Relaxed structures from a DFT study of K on Pb's site in Pb2ZrTiO6 (R3m)

They can include metastable forms and reference structures, such as a clean host or a free molecule. Learned potentials proposed many of the starting structures, and made any amorphous part.

A periodic cell (1 K, 36 O, 11 Pb, 6 Ti and 6 Zr atoms, charge +1), relaxed in DD-RSH-CAM with forces of up to 0.17 eV/Å left:
60
Lattice="5.7339 -6.621 -4.7477 -2.867 8.2762 -4.7477 5.7339 6.621 4.7477" pbc="T T T"
O 3.042 0.128 -7.486
Ti 2.688 1.553 -6.174
O 4.426 1.002 -5.394
O 3.045 3.325 -5.376
O 5.651 -1.624 -5.341
O 1.426 5.811 -5.255
O 4.316 5.867 -5.299
O 7.165 5.827 -5.233
Pb 5.583 3.259 -4.771
Pb 3.139 8.086 -4.796
Zr 5.7 0.004 -3.886
Zr 2.757 4.854 -3.855
Zr 8.527 5.063 -3.831
O 7.186 -0.891 -2.888
O 4.144 -0.808 -2.872
O 5.701 1.769 -2.875
O 4.421 4.162 -2.917
O 3.008 6.664 -2.859
O 4.239 9.099 -2.874
O 7.111 4.122 -2.807
O 1.409 3.989 -2.712
O 1.481 8.986 -2.721
O 7.294 9.06 -2.695
Pb 5.441 6.404 -2.483
Pb 5.762 -3.276 -2.415
Pb 2.952 1.497 -2.442
Pb 8.569 1.508 -2.409
Pb -0.142 6.548 -2.403
Pb 3.186 11.518 -2.42
Ti -0.165 3.348 -1.598
Ti 8.664 -1.756 -1.497
Ti 5.84 3.305 -1.5
Ti 2.821 8.266 -1.466
Ti 2.897 -1.634 -1.407
O 2.921 0.005 -0.552
O 8.527 0.013 -0.556
O 4.331 2.508 -0.611
O 5.707 4.968 -0.556
O 4.353 7.48 -0.567
O 7.166 2.528 -0.543
O 10.025 2.516 -0.541
O 1.548 7.378 -0.497
O 3.007 9.909 -0.519
O 4.342 12.385 -0.533
O 1.427 2.494 -0.411
O 7.26 7.458 -0.345
Pb 5.47 9.788 -0.086
Pb 8.546 4.834 0.047
Pb 2.783 5.03 0.01
O 1.128 1.71 0.759
Zr 3.193 1.727 0.815
Zr 8.734 1.556 0.922
Zr 5.7 6.575 0.9
O 2.946 3.412 1.941
O 8.561 3.373 1.894
O 4.145 5.822 1.924
O 5.633 8.358 1.92
O 4.406 10.754 1.892
O 7.171 5.706 1.959
K 5.703 6.525 4.298

A periodic cell (1 K, 36 O, 11 Pb, 6 Ti and 6 Zr atoms, charge -1), relaxed in DD-RSH-CAM with forces of up to 0.10 eV/Å left:
60
Lattice="5.7339 -6.621 -4.7477 -2.867 8.2762 -4.7477 5.7339 6.621 4.7477" pbc="T T T"
O 4.29 2.551 -7.511
Pb 3.058 4.789 -7.178
Ti 2.798 1.602 -6.301
O 5.64 -1.634 -5.326
O 4.338 0.895 -5.309
O 2.968 3.343 -5.275
O 1.417 5.812 -5.297
O 4.346 5.815 -5.329
O 7.175 5.825 -5.323
Pb 5.5 3.204 -4.826
Pb 2.929 -1.686 -4.734
Pb 2.986 8.292 -4.723
Zr 5.787 -0.032 -3.886
Zr 2.77 4.942 -3.871
Zr 8.483 4.994 -3.863
O 7.251 -0.865 -2.864
O 4.176 -0.794 -2.893
O 5.613 1.761 -2.876
O 4.373 4.186 -2.893
O 2.984 6.735 -2.878
O 1.569 9.068 -2.866
O 4.252 9.118 -2.911
O 1.312 4.101 -2.827
O 7.066 4.098 -2.826
O 8.705 6.689 -2.763
O 7.284 9.121 -2.753
Pb 5.472 6.483 -2.462
Pb 3.063 1.519 -2.44
Pb 8.71 1.616 -2.403
Pb -0.287 6.521 -2.449
Ti 2.897 -1.682 -1.479
Ti 8.63 -1.663 -1.491
Ti 0.062 3.281 -1.484
Ti 5.778 3.288 -1.504
Ti 2.809 8.269 -1.477
O 2.888 0.009 -0.582
O 8.606 0.019 -0.579
O 4.279 2.521 -0.588
O 7.112 2.492 -0.566
O 9.999 2.517 -0.587
O 5.662 4.981 -0.575
O 4.312 7.491 -0.594
O 2.942 9.95 -0.584
O 4.344 12.404 -0.591
O 1.374 2.531 -0.517
O 1.479 7.493 -0.519
O 7.232 7.482 -0.495
Pb 2.969 4.883 0.023
Pb 5.556 9.92 0.001
Zr 2.888 1.59 0.881
Zr 8.717 1.623 0.899
Zr 5.775 6.624 0.85
O 4.353 10.78 1.819
O 2.873 3.419 1.853
O 8.591 3.427 1.855
O 4.215 5.8 1.871
O 7.211 5.756 1.902
O 5.632 8.381 1.904
Pb 5.884 3.243 2.323
K 5.787 6.602 4.399

A periodic cell (1 K, 36 O, 11 Pb, 6 Ti and 6 Zr atoms, net moment 1 μB), relaxed in DD-RSH-CAM:
60
Lattice="5.7339 -6.621 -4.7477 -2.867 8.2762 -4.7477 5.7339 6.621 4.7477" pbc="T T T"
O 1.608 2.492 -7.529
O 4.281 2.495 -7.531
Pb 2.967 4.963 -7.111
Ti 2.745 1.592 -6.246
O 4.348 0.941 -5.358
O 5.629 -1.641 -5.328
O 2.953 3.343 -5.276
O 1.451 5.828 -5.336
O 4.329 5.837 -5.336
O 7.168 5.821 -5.322
Pb 2.931 -1.746 -4.76
Pb 5.535 3.268 -4.791
Pb 3.046 8.216 -4.759
Zr 5.77 -0.001 -3.913
Zr 2.75 4.914 -3.861
Zr 8.491 5.009 -3.861
O 7.211 -0.879 -2.882
O 4.16 -0.78 -2.92
O 5.597 1.772 -2.89
O 7.057 4.077 -2.851
O 4.384 4.208 -2.906
O 2.978 6.732 -2.889
O 1.523 9.078 -2.851
O 4.249 9.114 -2.912
O 1.306 4.091 -2.805
O 8.678 6.668 -2.738
Pb 3.041 1.472 -2.513
Pb -0.276 6.451 -2.459
Pb 5.452 6.469 -2.472
Pb 8.711 1.628 -2.405
Pb 3.045 11.502 -2.421
Ti 2.877 -1.66 -1.482
Ti 8.651 -1.669 -1.501
Ti 0.06 3.257 -1.466
Ti 5.806 3.306 -1.515
Ti 2.808 8.268 -1.488
O 2.893 0.017 -0.605
O 8.583 0.016 -0.58
O 4.286 2.522 -0.601
O 7.123 2.51 -0.569
O 9.99 2.523 -0.579
O 5.679 4.977 -0.578
O 4.302 7.479 -0.591
O 2.953 9.938 -0.586
O 4.355 12.41 -0.566
O 1.351 2.497 -0.469
O 1.49 7.472 -0.523
O 7.218 7.49 -0.443
Pb 2.899 4.971 0.023
Pb 5.527 9.888 0.001
Zr 3.028 1.697 0.771
Zr 8.729 1.602 0.908
Zr 5.755 6.603 0.863
O 2.881 3.425 1.847
O 4.347 10.772 1.826
O 8.599 3.416 1.854
O 7.198 5.742 1.922
O 4.177 5.809 1.871
O 5.622 8.368 1.916
K 5.787 6.586 4.379

A periodic cell (1 K, 36 O, 11 Pb, 6 Ti and 6 Zr atoms, charge +3), relaxed in DD-RSH-CAM with forces of up to 0.11 eV/Å left:
60
Lattice="5.7339 -6.621 -4.7477 -2.867 8.2762 -4.7477 5.7339 6.621 4.7477" pbc="T T T"
O 3.122 0.062 -7.455
Ti 2.67 1.512 -6.22
O 2.902 3.431 -5.619
O 5.436 -1.616 -5.413
O 4.362 5.71 -5.355
O 4.391 1.073 -5.347
O 1.588 5.969 -5.349
O 7.238 5.87 -5.234
Pb 5.613 3.299 -4.771
Pb 3.108 8.223 -4.75
Zr 5.645 0.017 -3.927
Zr 2.777 4.931 -3.815
Zr 8.549 5.018 -3.827
O 6.685 -4.521 -3.733
O 6.81 -1.41 -2.954
O 4.33 4.016 -2.957
O 3.568 -3.293 -2.922
O 4.039 -0.625 -2.868
O 5.734 1.713 -2.822
O 7.082 4.133 -2.792
O 3.048 6.682 -2.843
O 7.232 8.792 -2.795
O 1.513 8.996 -2.76
O 4.291 9.182 -2.848
O 1.361 4.075 -2.733
Pb 3.089 1.62 -2.516
Pb 8.663 1.567 -2.446
Pb -0.154 6.536 -2.427
Pb 5.499 6.499 -2.424
Pb 3.002 11.436 -2.409
Pb 5.666 -3.117 -2.242
Ti -0.167 3.337 -1.644
Ti 8.724 -1.777 -1.459
Ti 5.862 3.31 -1.467
Ti 2.82 -1.517 -1.408
Ti 2.813 8.237 -1.426
O 10.01 2.412 -0.678
O 8.466 -0.037 -0.597
O 4.304 2.449 -0.572
O 5.603 4.951 -0.552
O 2.752 0.019 -0.459
O 7.161 2.583 -0.456
O 4.372 7.518 -0.547
O 2.929 9.89 -0.517
O 4.459 12.298 -0.539
O 1.558 7.321 -0.448
O 7.258 7.396 -0.371
O 1.351 2.658 -0.232
Pb 5.495 9.8 -0.157
Pb 8.654 4.817 0.002
Pb 2.848 4.963 -0.016
Zr 3.124 1.737 0.848
Zr 8.796 1.507 0.877
Zr 5.731 6.558 0.938
O 4.367 10.627 1.828
O 3.193 3.41 1.949
O 4.029 5.888 1.89
O 5.73 8.315 1.933
O 7.153 5.535 1.988
K 5.767 6.616 4.373

A periodic cell (1 K, 36 O, 11 Pb, 6 Ti and 6 Zr atoms, charge +2, net moment 1 μB), relaxed in DD-RSH-CAM with forces of up to 0.16 eV/Å left:
60
Lattice="5.7339 -6.621 -4.7477 -2.867 8.2762 -4.7477 5.7339 6.621 4.7477" pbc="T T T"
O 3.019 0.123 -7.492
O 1.613 2.457 -7.465
Pb 2.759 5.051 -7.04
Ti 2.68 1.554 -6.161
O 4.396 1.01 -5.387
O 5.582 -1.624 -5.346
O 2.999 3.323 -5.319
O 1.434 5.821 -5.27
O 7.16 5.79 -5.274
O 4.312 5.852 -5.298
Pb 5.547 3.268 -4.774
Pb 3.177 8.103 -4.782
Zr 5.769 -0.03 -3.906
Zr 2.731 4.856 -3.805
Zr 8.485 5.072 -3.842
O 7.218 -0.913 -2.883
O 4.165 -0.762 -2.851
O 5.644 1.749 -2.883
O 4.395 4.153 -2.89
O 4.298 9.063 -2.856
O 7.093 4.101 -2.807
O 3.018 6.672 -2.846
O 1.328 4.041 -2.707
O 1.562 9.01 -2.74
Pb 3.184 1.476 -2.534
Pb 5.438 6.431 -2.463
Pb 8.599 1.505 -2.403
Pb -0.174 6.563 -2.412
Pb 3.136 11.496 -2.405
Ti -0.235 3.389 -1.687
Ti 8.633 -1.765 -1.506
Ti 5.883 3.327 -1.488
Ti 2.839 8.246 -1.453
Ti 2.831 -1.603 -1.387
O 8.555 -0.019 -0.563
O 4.368 2.482 -0.595
O 9.994 2.521 -0.573
O 2.866 0.014 -0.481
O 7.177 2.51 -0.535
O 5.712 4.95 -0.525
O 1.538 7.381 -0.506
O 4.347 7.446 -0.546
O 3.024 9.903 -0.534
O 4.339 12.388 -0.514
O 1.396 2.498 -0.427
O 7.234 7.458 -0.349
Pb 5.466 9.794 -0.149
Pb 2.925 5.044 0.03
Pb 8.6 4.827 0.053
O 1.08 1.81 0.619
Zr 3.269 1.697 0.806
Zr 8.757 1.565 0.922
Zr 5.752 6.589 0.93
O 2.944 3.362 1.905
O 8.607 3.376 1.905
O 4.166 5.788 1.903
O 5.596 8.368 1.929
O 4.352 10.76 1.859
O 7.195 5.702 2.006
K 5.641 6.477 4.304

A periodic cell (1 K, 36 O, 11 Pb, 6 Ti and 6 Zr atoms, charge +3), relaxed in DD-RSH-CAM with forces of up to 0.11 eV/Å left:
60
Lattice="5.7339 -6.621 -4.7477 -2.867 8.2762 -4.7477 5.7339 6.621 4.7477" pbc="T T T"
O 3.167 0.032 -7.535
O 3.955 3.168 -7.404
Pb 2.914 5.021 -7.001
Ti 2.713 1.498 -6.291
O 5.426 -1.653 -5.422
O 4.372 5.46 -5.376
O 1.746 6.04 -5.42
O 4.32 1.071 -5.302
O 2.079 3.275 -5.289
O 7.225 5.929 -5.255
Pb 3.056 -1.778 -4.812
Pb 5.646 3.291 -4.79
Pb -0.014 3.287 -4.656
Zr 5.67 0.02 -3.865
Zr 8.485 4.925 -3.847
Zr 2.819 5.106 -3.796
O 3.778 -3.366 -3.042
O 0.235 1.78 -2.975
O 6.8 -1.416 -2.923
O 4.038 -0.676 -2.885
O 4.205 3.942 -2.928
O 1.186 4.294 -2.907
O 7.103 8.651 -2.857
O 4.237 9.334 -2.938
O 5.762 1.685 -2.775
O 7.025 4.17 -2.793
O 3.037 6.786 -2.752
O 1.456 9.059 -2.786
Pb 8.731 1.624 -2.553
Pb 3.038 1.828 -2.504
Pb 3.014 11.379 -2.493
Pb -0.152 6.526 -2.449
Pb 5.619 6.727 -2.398
Ti 8.736 -1.724 -1.482
Ti 2.988 -1.529 -1.452
Ti 0.048 3.262 -1.509
Ti 5.796 3.318 -1.43
Ti 2.752 8.341 -1.444
O 10.097 2.298 -0.77
O 4.832 11.843 -0.662
O 8.411 -0.086 -0.619
O 1.471 2.647 -0.556
O 4.564 8.022 -0.56
O 2.658 9.995 -0.572
O 4.309 2.418 -0.528
O 7.155 2.614 -0.486
O 5.514 4.97 -0.502
O 7.295 7.163 -0.54
O 2.765 -0.139 -0.376
O 1.588 7.4 -0.417
Pb 5.815 0.196 -0.045
Pb 2.932 4.889 -0.028
Zr 8.799 1.509 0.803
Zr 2.849 1.717 0.926
Zr 5.869 6.503 0.944
O 4.316 10.478 1.688
O 3.134 3.473 1.844
O 4.098 5.956 1.884
O 7.167 5.504 2.062
K 5.81 6.61 4.414

A periodic cell (36 O, 12 Pb, 6 Ti and 6 Zr atoms), relaxed in HSE06 with forces of up to 0.11 eV/Å left:
60
Lattice="5.7339 -6.621 -4.7477 -2.867 8.2762 -4.7477 5.7339 6.621 4.7477" pbc="T T T"
O 4.279 2.44 -7.662
Ti 2.819 1.631 -6.246
O 5.697 -1.671 -5.332
O 4.341 0.847 -5.349
O 2.945 3.313 -5.339
O 1.453 5.811 -5.333
O 4.332 5.794 -5.333
O 7.176 5.801 -5.321
Pb 2.902 -1.689 -4.759
Pb 5.632 3.287 -4.775
Zr 5.749 -0.008 -3.881
Zr 2.803 4.934 -3.891
Zr 8.555 4.943 -3.875
O 4.198 -0.86 -2.901
O 7.224 -0.903 -2.886
O 5.677 1.754 -2.886
O 1.357 4.045 -2.861
O 4.383 4.13 -2.921
O 7.075 4.085 -2.861
O 2.983 6.704 -2.89
O 8.715 6.71 -2.88
O 1.565 9.04 -2.869
O 7.31 9.044 -2.867
O 4.253 9.08 -2.9
Pb 5.542 6.502 -2.467
Pb -0.185 6.594 -2.462
Pb 5.844 -3.332 -2.435
Pb 2.93 1.647 -2.428
Pb 8.73 1.572 -2.446
Ti 2.902 -1.663 -1.5
Ti 8.643 -1.689 -1.495
Ti 0.038 3.305 -1.499
Ti 5.786 3.271 -1.498
Ti 2.833 8.251 -1.499
O 2.853 -0.005 -0.594
O 8.575 -0.01 -0.583
O 1.409 2.469 -0.576
O 4.291 2.481 -0.608
O 10.029 2.473 -0.598
O 5.689 4.957 -0.589
O 4.327 7.461 -0.597
O 2.952 9.926 -0.579
O 4.337 12.41 -0.583
O 7.131 2.488 -0.544
O 1.496 7.439 -0.547
O 7.234 7.453 -0.53
Pb 0.131 0.012 -0.025
Pb 5.854 -0.026 -0.027
Pb 2.88 4.955 -0.007
Pb 5.608 9.874 -0.032
Zr 2.949 1.641 0.873
Zr 8.673 1.622 0.872
Zr 5.758 6.587 0.853
O 5.658 8.355 1.85
O 4.385 10.734 1.843
O 2.865 3.405 1.858
O 8.595 3.392 1.858
O 7.229 5.705 1.867
O 4.184 5.789 1.855
Pb 5.902 3.261 2.304

A periodic cell (36 O, 12 Pb, 6 Ti and 6 Zr atoms), relaxed in DD-RSH-CAM with forces of up to 0.17 eV/Å left:
60
Lattice="5.7339 -6.621 -4.7477 -2.867 8.2762 -4.7477 5.7339 6.621 4.7477" pbc="T T T"
O 4.277 2.425 -7.677
Ti 2.808 1.632 -6.243
O 4.32 0.839 -5.357
O 2.936 3.311 -5.35
O 5.697 -1.676 -5.344
O 1.453 5.806 -5.346
O 4.331 5.801 -5.35
O 7.168 5.79 -5.336
Pb 5.614 3.295 -4.751
Pb 2.99 8.256 -4.755
Pb 2.91 -1.686 -4.739
Zr 5.743 -0.004 -3.884
Zr 2.787 4.932 -3.885
Zr 8.543 4.953 -3.874
O 4.202 -0.871 -2.906
O 7.23 -0.895 -2.901
O 5.668 1.753 -2.892
O 1.336 4.049 -2.866
O 4.369 4.13 -2.923
O 7.069 4.074 -2.873
O 2.969 6.706 -2.902
O 8.703 6.706 -2.877
O 1.571 9.041 -2.874
O 4.264 9.064 -2.915
O 7.317 9.052 -2.874
Pb 5.525 6.507 -2.454
Pb 5.854 -3.324 -2.416
Pb 2.937 1.636 -2.407
Pb 8.742 1.596 -2.422
Pb -0.193 6.605 -2.431
Ti 2.906 -1.665 -1.501
Ti 8.646 -1.676 -1.499
Ti 0.037 3.307 -1.506
Ti 5.788 3.274 -1.5
Ti 2.831 8.254 -1.501
O 2.858 -0.012 -0.6
O 8.586 -0.007 -0.601
O 1.397 2.471 -0.579
O 4.294 2.482 -0.611
O 7.137 2.484 -0.566
O 10.036 2.47 -0.602
O 5.696 4.954 -0.6
O 1.478 7.453 -0.563
O 4.314 7.451 -0.612
O 2.952 9.919 -0.59
O 4.338 12.412 -0.595
O 7.221 7.454 -0.545
Pb 0.123 0.008 -0.001
Pb 2.888 4.965 0.012
Pb 5.603 9.874 -0.015
Zr 2.949 1.647 0.877
Zr 8.675 1.626 0.876
Zr 5.757 6.592 0.855
O 4.194 5.773 1.849
O 5.645 8.355 1.844
O 4.371 10.729 1.832
O 2.864 3.408 1.852
O 8.597 3.393 1.852
O 7.235 5.706 1.859
Pb 5.891 3.278 2.337
